Simulation summary

* 1T-HfS2, +1% uniaxial strain along [1-100]: r²SCAN+D3(BJ) a 3.645 Å, unit-cell parameter c 5.854 Å, crystallographic density D_x 6.015 g cm⁻³, mean nearest-neighbour (NN) spacing 2.535 Å, min. S–1NN distance 2.535 Å, d_max from S to its first coordination shell 2.543 Å [measured: unstrained HfS2 (1T, P-3m1): a = 3.63, c = 5.854 Å; unstrained HfS2 (hexagonal, P-3m1): density 6.03 g/cm³ (theoretical density)]
* Ag8CuNi (#65): PET-OMAD-S (machine-learned potential) (remark: without LO-TO splitting) highest phonon wavenumber at q = 0 (without LO–TO splitting) 211 cm^-1
* Na2ZnCl4 (#65): DD-RSH-CAM calculated min. direct gap 8.110 eV
* NaIrSSe (#160): DFT-r2SCAN calculated min. direct gap 1.158 eV
* VRh (#10): DFT (LDA) average volume per atom 13.0 A^3/atom [measured: VRh (P4/mmm): volume 13.58 Å³/atom (diffraction)]
* LaBiO2Te (#107): PET-OMat-S (machine-learned potential) average volume per atom 21.6 A^3/atom
* Sc3AlO (#221): rev-vdW-DF2 density of states N(E) averaged over approximately E_F ± 0.4 eV 0.670 states/eV per atom
* SrLu2S4 (Fd-3m): DFT-PBEsol (remark: without LO-TO splitting) highest phonon wavenumber at q = 0 (without LO–TO splitting) 329 cm^-1
* NbRh2Zn (Fmmm): DFT-HSE06 calculated E_g 0.00 eV
* Pd3PtPb4 (#6): DFT-PBEsol bulk modulus B_0 97 GPa
* NbWS3Se (#156): r²SCAN+D3(BJ) calculated E_g 0.00 eV
* SrAuCuGe2 (#119): revTPSS E_form -0.45 eV atom⁻¹
* BaCa (P63/mmc): r²SCAN+SOC density of states N(E) averaged over approximately E_F ± 0.2 eV 1.212 states/eV per atom, Fermi-surface average of v_F 2.547 10⁵ m/s
* Rb2KAu3Bi2 (#166), at 2 GPa: DFT-r2SCAN average volume per atom 31.0 A^3/atom
* Sc9Ni2Pd (#71): DFT (LDA) (remark: doubtful: it includes the strain energy of another functional's geometry) energy of mixing ΔE_mix (reference states: Sc3Ni and Sc3Pd, both in space group Immm) 4.782 meV atom⁻¹
* Ti3Ag (#223): DFT-PBEsol (remark: without LO-TO splitting) highest phonon wavenumber at q = 0 (without LO–TO splitting) 300 cm^-1
* MgBeGe2As4 (#82), on the lattice of MgBeSn2As4: SOGGA11 (remark: without LO-TO splitting) highest phonon wavenumber at q = 0 (without LO–TO splitting) 410 cm^-1
* SrCaO2 (P4/mmm), 3 + 3 superlattice: rigid-ion Morse (force field) average volume per atom 15.3 A^3/atom
* CeSnO4 (#123), -3% biaxial strain in the (001) plane: DFT-HSE06 wavenumber of the lowest-lying optical phonon at the Brillouin zone centre (negative if imaginary) -296.6 cm^-1
* PtNiGe2Si2 (R-3m): SevenNet-0 (machine-learned potential) E_form -0.34 eV atom⁻¹
* Zn3Cd2In2S8 (#22), -1.2% biaxial strain in the (001) plane: r²SCAN+SOC average volume per atom 22.9 A^3/atom
* BeCN2 (#119), +4.5% biaxial strain in the (001) plane: DFT-r2SCAN energy relative to the unstrained structure 20.10 meV atom⁻¹, direction-averaged in-plane stress σ_ip (positive for tension) 7.348 GPa
* SrIn2P2 (#166): DFT-PBEsol wavenumber of the lowest-lying optical phonon at the Brillouin zone centre (negative if imaginary) 61.63 cm^-1
* Co3IrGeSi3 (#146): DFT-r2SCAN (remark: without LO-TO splitting) highest phonon wavenumber at q = 0 (without LO–TO splitting) 406 cm^-1
* RbPbIrH6 (#216): TASK calculated E_g 3.41 eV
* LiO8 (#8), at 6 GPa: DFT-r2SCAN (remark: without LO-TO splitting) highest phonon wavenumber at q = 0 (without LO–TO splitting) 1556 cm^-1
* Zr2Sn (#194): DFT-r2SCAN isotropically averaged Drude plasma energy 1.590 eV, bare c-axis plasma frequency ω_p,c 2.189 eV, ρ × λ (directional average) 69.35 10⁻¹⁶ Ω m², out-of-plane (c-axis) ρλ product 38.81 10⁻¹⁶ Ω m²
* Ni2Co3 (#166): DFT-PBEsol density of states N(E) averaged over approximately E_F ± 0.2 eV 0.997 states/eV per atom, spin polarization near E_F -68.76 %, G_Hill 122.9 GPa, Young's modulus (Voigt–Reuss–Hill average) 314.4 GPa, single-crystal elastic constant C11 434.9 GPa, single-crystal elastic constant C12 153.3 GPa
* Pt2CuAl5 (#6): DFT-PBEsol average volume per atom 14.6 A^3/atom
* Sr2TeH2 (#139): MS2 (remark: doubtful: it includes the strain energy of another functional's geometry) E_form -1.14 eV atom⁻¹
* Nb4VCrC2N4 (#8), +1.5% biaxial strain in the (100) plane: DFT-HSE06 calculated E_g 0.00 eV
* In2Ga2N3Sb (R3m), at 16 GPa: DFT-PBEsol average volume per atom 14.9 A^3/atom